Q: What does PBEsol give for L12 FePd<sub>3</sub> (at 7.5 GPa)?
A: The volume is 13.5 Å³ per atom.

Q: What does HSE06+D3(BJ) give for NiGa2S4 (C2/m) (-3% biaxial strain in the (001) plane)?
A: The maximum spin magnetic moment on a single atom is 1.445 μB.

Task: estimate the PBEsol result for the Y-Cu-Zn-Al compound YCuZnAl<sub>2</sub> (#107).
Answer: near-Fermi-level density of states (DOS, window half-width ≈ 0.2 eV) 0.398 states/eV per atom

Q: What does PBEsol+SOC give for CrCoGe (P63/mmc)?
A: The magnetization M is 0.75 μB/atom.

Q: What does mTASK give for strontium lead chloride (SrPbCl<sub>6</sub>) (#166) (on the lattice of SrPtCl6) (remark: doubtful)?
A: The hole conductivity effective mass (directional harmonic mean) is 0.568 mₑ.

Q: What does WC give for PbGe4O9 (C2)?
A: The theoretical E<sub>g</sub> is 3.41 eV.

Task: estimate the SCAN+rVV10 result for KZnSbBr<sub>2</sub>Cl<sub>4</sub> (#5) (remark: doubtful).
Answer: hole conductivity effective mass (directional harmonic mean) 3.283 mₑ

Q: What does PET-OMat-S (machine-learned potential) give for K<sub>2</sub>CdCl<sub>2</sub>Br<sub>2</sub> (#139)?
A: The stiffness matrix element C44 is 4.63 GPa, the Poisson's ratio (Voigt–Reuss–Hill average) is 0.327, the polycrystalline longitudinal elastic wave velocity v<sub>l</sub> is 3.017 km/s, the S-wave velocity of the polycrystalline material is 1.529 km/s and the Debye temperature from elastic constants is 158.7 K.

Task: estimate the PET-OMat-S (machine-learned potential) result for hafnium nickel silicide (Hf<sub>2</sub>NiSi<sub>2</sub>) (#12) (+1.2% biaxial strain in the (001) plane).
Answer: volume 15.9 Å³ per atom

Q: What does PBEsol give for RbLiGeF<sub>6</sub> (#149) (+1% biaxial strain in the (11-20) plane)?
A: The strong optical absorption onset E<sub>onset</sub> at 10 μm⁻¹ is 7.001 eV, the optical reflectivity at a wavelength of 589 nm is 3.085 %, the RI at 589 nm is 1.426, the k at 589 nm is 0.000, the RI at 193 nm is 1.616 and the k at 193 nm is 0.007.

Task: estimate the HSE06 result for the Y-Zn-In compound Y<sub>3</sub>Zn<sub>2</sub>In<sub>3</sub> (#189) (remark: doubtful: it relaxed to a cell whose proportions differ from the given one's by over 8%; without LO-TO splitting).
Answer: highest phonon wavenumber at q = 0 (without LO–TO splitting) 175 cm^-1

Q: What does HSE06 give for strontium tin oxide (Sr<sub>4</sub>Sn<sub>3</sub>O<sub>10</sub>) (#139)?
A: The E<sub>form</sub> is -2.36 eV/atom.

Task: estimate the LDA result for barium strontium thallium oxide (Ba<sub>2</sub>SrTlO) (#123).
Answer: bulk modulus B 44 GPa

Q: What does r2SCAN give for lutetium scandium silicide (LuScSi) (#139)?
A: The E<sub>form</sub> is -0.70 eV/atom.

Q: What does PBEsol give for calcium iron rhodium phosphide (CaFeRhP<sub>2</sub>) (#22) (I-4m2 order) (remark: doubtful: it relaxed to a cell whose proportions differ from the given one's by over 8%)?
A: The near-Fermi-level density of states (DOS, window half-width ≈ 0.4 eV) is 0.535 states/eV per atom.

Q: What does HSE06 give for Sr5Bi2OTe (P4/mmm) (on the lattice of Sr5Bi2OSe)?
A: The average nearest-neighbor distance ⟨d<sub>NN</sub>⟩ is 2.955 Å and the mean bond length between the Te site and its 2 nearest neighbours is 3.149 Å.

Task: estimate the HSE06+D3 result for In<sub>4</sub>Ga<sub>2</sub>Se<sub>5</sub>S (#156) (-2.4% uniaxial strain along [1-100]).
Answer: theoretical E<sub>g</sub> 1.50 eV

Task: estimate the r2SCAN+D3(BJ)-ATM result for C<sub>6</sub>H<sub>10</sub>Cl<sub>4</sub>N<sub>4</sub>Pt (#2) (at 6 GPa).
Answer: volume 10.0 Å³ per atom
When C6H10Cl4N4Pt (P-1) at ambient pressure is measured, the volume is 12.15 Å³/atom (293 K, diffraction).

Q: What does r2SCAN-L give for ScZr2Au3Al3 (Amm2) (+2% biaxial strain in the (001) plane)?
A: The near-Fermi-level density of states (DOS, window half-width ≈ 0.2 eV) is 0.442 states/eV per atom, the strain energy is 8.128 meV per atom and the ⟨σ<sub>∥</sub>⟩ (tension positive) is 3.521 GPa.

Task: estimate the r2SCAN result for Ba<sub>4</sub>SbAsBr<sub>2</sub> (#119) (on the lattice of Sr4SbAsBr2).
Answer: bulk modulus B 49 GPa

Task: estimate the EAM (force field) result for the Ti-Co compound Ti<sub>3</sub>Co<sub>13</sub> (#187).
Answer: bulk modulus B 161 GPa

Task: estimate the PBEsol result for Ni3Sb (I4/mmm) (remark: without LO-TO splitting).
Answer: highest phonon wavenumber at q = 0 (without LO–TO splitting) 256 cm^-1

Task: estimate the r2SCAN result for Nb2CoAl4 (Cm) (remark: doubtful: the result may have an error that comes from the set-up or the analysis).
Answer: mean first-shell distance at the Nb site 2.904 Å

Task: estimate the r2SCAN+D3(BJ) result for hafnium titanium platinum sulfide (HfTiPt<sub>2</sub>S<sub>8</sub>) (#10).
Answer: hole conductivity effective mass (directional harmonic mean) 0.580 mₑ

Task: estimate the r2SCAN result for the V-Co-Pt compound V<sub>3</sub>Co<sub>2</sub>Pt (#123) (on the lattice of V3Rh2Pt).
Answer: near-Fermi-level density of states (DOS, window half-width ≈ 0.2 eV) 1.167 states/eV per atom, shear modulus (VRH average) 70.68 GPa, VRH Young's modulus 184.4 GPa, stiffness matrix element C11 299.0 GPa, stiffness matrix element C12 79.24 GPa and stiffness matrix element C13 97.36 GPa

Task: estimate the HISS result for the Sr-Al-In compound Sr<sub>3</sub>Al<sub>2</sub>In<sub>4</sub> (#12).
Answer: near-Fermi-level density of states (DOS, window half-width ≈ 0.2 eV) 0.292 states/eV per atom

Q: What does SevenNet-l3i5 (machine-learned potential) give for SrCu<sub>2</sub>GeO<sub>4</sub> (#121)?
A: The E<sub>form</sub> is -1.46 eV/atom.

Q: What does HSE06 give for the Mn-Ir compound Mn<sub>3</sub>Ir<sub>13</sub> (#38) (remark: not the ground state)?
A: The theoretical E<sub>g</sub> is 0.00 eV.

Task: estimate the PET-OMat-S (machine-learned potential) result for the Co-Ru-Al compound Co<sub>3</sub>RuAl<sub>2</sub> (#8).
Answer: shear modulus (VRH average) 64.71 GPa, VRH Young's modulus 171.7 GPa, Poisson's ratio (Voigt–Reuss–Hill average) 0.326, polycrystalline longitudinal elastic wave velocity v<sub>l</sub> 5.768 km/s, S-wave velocity of the polycrystalline material 2.928 km/s and Debye temperature from elastic constants 424.8 K

Q: What does PBEsol give for Sc6CrIr5 (Immm)?
A: The E<sub>form</sub> is -0.81 eV/atom.

Task: estimate the HSE06 result for potassium tungsten osmium oxide (KWOsO<sub>6</sub>) (#149).
Answer: magnetization M 0.33 μB/atom

Q: What does r2SCAN give for Zr<sub>2</sub>SiGe (#225) (at 12 GPa)?
A: The volume is 17.1 Å³ per atom.